Simulation summary

## ordered Cd0.25Mg0.75Te (#160)
revM06 results
theoretical min. direct gap: 3.911 eV
experimental value: Cd0.25Mg0.75Te (alloy, F-43m): band gap 2.8 eV (film)

## TiAg3F7 (#160)
r²SCAN+rVV10 results
cell volume per atom: 12.9 Å³/atom

## ordered Hf0.5Zr0.5SiO4 (#82), +2.4% biaxial strain parallel to (001)
PET-OMat-S (machine-learned potential) results
mean phonon thermal conductivity κ_ph at a temperature of 300 K: 8.264 W/mK
basal-plane (⊥ c) lattice thermal conductivity at T = 300 K: 9.335 W/mK
κ_L,c(300 K): 6.121 W/mK
directionally averaged lattice thermal conductivity at 300 K without isotope scattering: 8.325 W/mK

## SnZrTiWS8 (#2)
r²SCAN+D3(BJ) results
cell volume per atom: 21.5 Å³/atom

## GaInTe3 (#36), +4.5% [100] uniaxial strain
r²SCAN+D3(BJ) results
lattice parameter a: 4.424 Å
cell length b: 21.35 Å
unit cell dimension c: 6.904 Å
density: 5.779 g/cc
mean nearest-neighbour (NN) spacing: 2.688 Å
shortest Te nearest-neighbour distance: 2.582 Å

## Pt3V2 (#139)
GGA-PBEsol results
formation energy per atom: -0.57 eV atom⁻¹

## Ga2In5Sb5As2 (#160), at 3 gigapascals
GGA-PBEsol results
frequency of the lowest Γ-point optical mode (negative values denote imaginary frequencies): 19.27 cm^-1

## InAlGaP2Sb (Cm)
DFT-LDA results
theoretical band gap: 0.00 eV

## AuSr2N (#166)
GGA-PBEsol results
cell volume per atom: 23.3 Å³/atom
experimental value: AuSr2N (Cmcm): volume 23.61 Å³/atom (diffraction)

## tristrontium aluminate (#139)
GGA-PBEsol results
electron band mass: 0.55 m_e

## ordered InP0.5As0.5 (#11)
DFT-LDA results
remark: doubtful: the gap is so narrow that the bands may be inverted
electron band mass: 0.13 m_e

## Ba4O3 (P-43m)
DFT-LDA results
formation energy per atom: -2.40 eV atom⁻¹

## NiPtRuTa (#47)
MACE-MPA-0 (machine-learned potential) results
remark: without LO-TO splitting
highest phonon wavenumber at q = 0 (without LO–TO splitting): 218 cm^-1

## Ca4Ba3O7 (#71)
r²SCAN+D4 results
electron band mass: 0.72 m_e

## Co2LaGeSi (#107)
HSE results
average DOS within approximately ±0.2 eV of the Fermi level: 0.277 states/eV per atom

## In2BiCsBr6 (#146)
r²SCAN results
electron band mass: 1.02 m_e

## lithium azide (#166)
MS-PBEl results
remark: doubtful
hole effective mass m_h* harmonically averaged over directions: 2.127 m_e

## SnRhZrLi (#216), -2.25% biaxial strain parallel to (001)
evGW@r²SCAN results
theoretical band gap: 1.57 eV

## GaZrGe2 (#139)
PET-OMAD-S (machine-learned potential) results
stiffness matrix element C44: 26.78 GPa
Poisson's ratio from the Hill-averaged bulk and shear moduli: 0.326
polycrystalline longitudinal sound velocity: 4.637 km s⁻¹
v_t (polycrystal): 2.357 km s⁻¹
Debye temperature (elastic): 305.0 K

## GaCuSc2 (#123)
r²SCAN results
ρ_0λ along c: 11.39 10⁻¹⁶ Ω m²

## In4Au3 (#65)
GGA-PBEsol results
frequency of the lowest Γ-point optical mode (negative values denote imaginary frequencies): 30.69 cm^-1

## chalcopyrite CGSe, +2.25% biaxial strain parallel to (110)
r²SCAN+D3(BJ) results
strain energy E_s: 9.045 meV/atom
mean in-plane stress σ_∥ (positive = tensile): 2.945 GPa

## stannite CuZn2InS4 (I-42m), +1.6% uniaxial strain along [110]
HSE results
frequency of the lowest Γ-point optical mode (negative values denote imaginary frequencies): 82.19 cm^-1

## chromium(III) nitride (#186), in the unit cell of MoN
r²SCAN results
remark: doubtful
frequency of the lowest Γ-point optical mode (negative values denote imaginary frequencies): 88.04 cm^-1

## nickel digermanide (#58), in the unit cell of PtGe2
HISS results
theoretical band gap: 0.00 eV

## MoMgSe4 (#15), +3% biaxial strain parallel to (010)
HSE results
theoretical min. direct gap: 0.759 eV

## ZrSi3C4 (#115)
mBEEF results
remark: doubtful
hole effective mass m_h* harmonically averaged over directions: 0.730 m_e

## Mg2CdHgZn2Te6 (P2), -2.4% biaxial strain in the (001) plane
HSE results
lattice parameter a: 4.440 Å
cell length b: 9.942 Å
unit cell dimension c: 7.703 Å
density: 6.144 g/cc
mean nearest-neighbour (NN) spacing: 2.747 Å
shortest Mg nearest-neighbour distance: 2.776 Å

## Hf2Pb2CGe3 (Pmm2)
HSE results
remark: without LO-TO splitting
highest phonon wavenumber at q = 0 (without LO–TO splitting): 615 cm^-1

## InNiRh2B (#123)
HSE results
remark: doubtful: the average over energy may be far from the value at the Fermi level itself, and can even change the other way
average DOS within approximately ±0.2 eV of the Fermi level: 0.092 states/eV per atom

## Pd2Lu2Si (#71)
GGA-PBEsol results
remark: doubtful
average DOS within approximately ±0.2 eV of the Fermi level: 0.631 states/eV per atom

## ordered In0.4Ga0.6Sb (#119)
r²SCAN results
lattice parameter a: 4.455 Å
unit cell dimension c: 31.56 Å
density: 5.554 g/cc
mean nearest-neighbour (NN) spacing: 2.717 Å